First-principles data

Crystal; Symmetry; Case; Functional; Remark; Result; experimental value
CuAu-ordered CuAlSe2; P-4m2; Zn substituting for Cu, 1 in 8; r2SCAN+rVV10; doubtful; substitutional energy 1.43 eV; -
MoIr2Rh4Ga; P4/mmm; -; HSE; -; E_form -0.41 eV per atom; -
SrCd2; Imma; -; MACE-MPA-0 (machine-learned potential); -; atomic volume 30.0 Å³ per atom; volume 28.46 Å³/atom (diffraction)
Ag3Cu; P4/nmm; (100) surface, 5.7 Å film; DFT-LDA; -; density of states N(E) averaged over approximately EF ± 0.2 eV 0.279 states/eV per atom; -